According to LAK, Ta$_{3}$Pd (Pm$\bar{3}$n, No. 223) has an average volume per atom of 18.0 Å³ per atom.
At the HSE06+D3(BJ) level, InSbTe$_{3}$ (Cmc2$_{1}$, No. 36) shows an average volume per atom of 30.2 Å³ per atom.
According to DFT-PBEsol, rutile tin(IV) oxide (+2% equibiaxial strain in (100)) has an average volume per atom of 12.4 Å³ per atom. Experiment gives unstrained SnO2 (P42/mnm) a volume of 11.92 Å³/atom (diffraction).
According to r2SCAN0, antiperovskite Ca3SnO (Pm-3m) (+2.25% biaxial strain in the (110) plane) has an average volume per atom of 23.1 Å³ per atom. In experiments on unstrained Ca3SnO (Pm-3m), the volume is 22.59 Å³/atom (diffraction).
According to HSEsol+SOC, MgGe$_{2}$ (R$\bar{3}$m, No. 166) has an average volume per atom of 20.4 Å³ per atom.
At the optB88-vdW level, CdN$_{6}$ (C2, No. 5) shows an average volume per atom of 13.7 Å³ per atom.
According to DFT-HSE06, nickel platinum hydride (NiPtH6) (R-3) has an average volume per atom of 7.6 Å³ per atom.
According to rMS-RPBEl, CaPt$_{2}$GaSi (I4mm, No. 107) has an average volume per atom of 18.0 Å³ per atom.
According to DFT-PBEsol, ScPd$_{5}$P (P4/mmm, No. 123) has an average volume per atom of 15.0 Å³ per atom.
According to DFT-PBEsol, ZrNiAl-type LaPdSn (+1.5% [11$\bar{2}$0] uniaxial strain) has an average volume per atom of 23.3 Å³ per atom.
According to DFT-PBEsol, ordered Hf$_{1.5}$Zr$_{0.5}$BiP (P3m1, No. 156) has an average volume per atom of 20.9 Å³ per atom.
According to Stillinger-Weber (force field), ordered Cd$_{0.75}$Zn$_{0.25}$S$_{0.75}$Te$_{0.25}$ (P3m1, No. 156) has an average volume per atom of 25.4 Å³ per atom.
At the SCAN level, BaPt2Zn4 (I4/mmm) shows an average volume per atom of 17.0 Å³ per atom.
At the Tersoff (force field) level, Ge5Si3 (Pm) (+2.4% biaxial strain in the (001) plane) shows an average volume per atom of 22.4 Å³ per atom.
According to DFT-HSE06, Zn2SnSe2S2 (C2) has an average volume per atom of 24.6 Å³ per atom.
According to r2SCAN+D3(BJ), HfTaSe$_{4}$ (C2/m, No. 12) has an average volume per atom of 23.5 Å³ per atom.
According to SG4, PdInSb (Fmmm, No. 69) has an average volume per atom of 20.5 Å³ per atom.
According to PET-MAD-S 1.6 (machine-learned potential), In$_{4}$Al$_{2}$PN$_{5}$ (P3m1, No. 156) has an average volume per atom of 15.0 Å³ per atom.
According to DFT-r2SCAN, CdAu$_{5}$Ag$_{2}$ (Immm, No. 71) has an average volume per atom of 17.7 Å³ per atom.
At the DFT-PBEsol level, NbRu$_{2}$Ni (P4/mmm, No. 123) shows an average volume per atom of 13.5 Å³ per atom.
At the DFT-HSE06 level, LaGaSe$_{2}$ (P2$_{1}$, No. 4) (+1% equibiaxial strain in (001)) shows an average volume per atom of 25.4 Å³ per atom.
At the DFT (LDA) level, beta-NiMn shows an average volume per atom of 11.3 Å³ per atom. Measurements on NiMn (Pm-3m) find a volume of 13.23 Å³/atom (diffraction).
At the DFT-PBEsol level, Li$_{2}$NbPO$_{6}$ (R$\bar{3}$, No. 148) shows an average volume per atom of 8.9 Å³ per atom.
At the DFT-PBEsol level, VMnGa (I4mm, No. 107) shows an average volume per atom of 12.3 Å³ per atom.
At the vdW-DF3-opt2 level, ScZrW$_{4}$ (F$\bar{4}$3m, No. 216) shows an average volume per atom of 18.3 Å³ per atom.
At the DFT-r2SCAN level, BaCa$_{4}$Cd (P4/mmm, No. 123) shows an average volume per atom of 41.2 Å³ per atom.
According to DFT-PBEsol, Mg2LiAg (Fm-3m) has an average volume per atom of 18.0 Å³ per atom.
At the DFT-r2SCAN level, molybdenum triselenide (P6$_{3}$22, No. 182) shows an average volume per atom of 23.3 Å³ per atom.
According to DFT-r2SCAN, Mg$_{2}$Ru$_{3}$In (Cmmm, No. 65) has an average volume per atom of 15.5 Å³ per atom.
At the MS-B86bl level, ZrNi$_{2}$P$_{2}$ (I4/mmm, No. 139) (+1% equibiaxial strain in (100)) shows an average volume per atom of 13.0 Å³ per atom.
At the PET-OMat-S (machine-learned potential) level, ordered Si$_{0.5}$Ge$_{0.5}$ (P$\bar{3}$m1, No. 164) shows an average volume per atom of 22.0 Å³ per atom.
According to optB88-vdW, SnPbGe2CSi3 (Pm) has an average volume per atom of 22.8 Å³ per atom.